Computed values

At the a learned potential level, CsRu2P2 [I4/mmm] shows an energy difference E_alt − E_crystal for the most stable alternative structure found by a search (both relaxed solely with a machine-learning potential) of 67 meV atom⁻¹.
At the DFT (r2SCAN) level, WReGa [P4/nmm] shows a volume of 15 Å³ per atom.
According to r2SCAN+rVV10, the KAcPb2 (110) surface [Fm-3m] has a surface energy per unit area of 0.5 J m-2.
According to hybrid DFT (HSE06), Ba2PCl [R-3m] has a theoretical minimum direct energy gap of 1.83 eV.
According to HSE06, with the vacuum from r2SCAN+rVV10, the orthorhombic GeS (100) surface [Pnma] has an ionization energy I from DFT-HSE06 of 5.11 eV and an electron affinity χ calculated with HSE06 of 3.42 eV. In the lab, GeS (Pnma) shows an electron affinity of 4.11 eV (photoemission ionisation energy minus band gap). In the lab, GeS (orthorhombic layered, Pnma) shows an ionisation energy of 5.74 eV (XPS).
At the DFT (r2SCAN) level, BaCeN2 [P4/nmm] shows a crystal density of 6.07 g/cm3, a decomposition energy (negative if stable) of 25 meV atom⁻¹ and an E_coh per atom of 5.15 eV/atom.
According to PET-MAD corrected by r2SCAN, by classical dynamics, NaBaH3 [Pnma] (element: H, temperature: 600, vacancies: 2) has a log10 of the H tracer diffusion coefficient (or its upper bound) at 600 K with 2% H vacancies, from MD with a DFT-corrected potential of -5.31 cm²/s and a log₁₀ σ_H (ionic, 600 K, 2% of H sites vacant, value or upper limit) of -0.17 log₁₀ of S/cm.
At the DFT (r2SCAN) level, Ca5Pt2Sn [I4/mcm] shows a volume of 28 Å³ per atom.
According to DFT (r2SCAN), Ba4IrPt3 [P-3m1] has a theoretical electronic band gap of 0.0 eV.
According to DFT (r2SCAN), SrHg2F6 [P-3m1] has a theoretical minimum direct energy gap of 2.38 eV.
At the DFT (r2SCAN) level, B1 MgO shows a clamped-ion permittivity ε∞ computed with the r2SCAN functional of 3.00. As measured, it has an electronic permittivity of 2.95 (NaCl type, infrared reflectivity oscillator fit).
At the DFT (r2SCAN) level, Sr2MgO2Cl2 [I4/mmm] shows a net magnetization of 0.0 μB per atom.
At the DFT (r2SCAN) level, BaBr2·2H2O [C2/c] shows a volume of 16 Å³ per atom.
According to HSE06 defect energies in mass-action equilibrium, Mg-doped CuGaO2 (10^20.6 cm⁻³) grown at 400 °C with an anion share of 0.5 and a Cu share of 1 has a base-10 logarithm of the hole concentration per cm³ of 18.77 and a log₁₀ of the concentration of compensating charges in cm⁻³ of 12.31.
According to DFT (r2SCAN), K2B4N4S [P6_3/mmc] has a volume of 17 Å³ per atom.
According to DFT (r2SCAN), ScNiSn [Pnma] has a net magnetization of 0.0 μB per atom.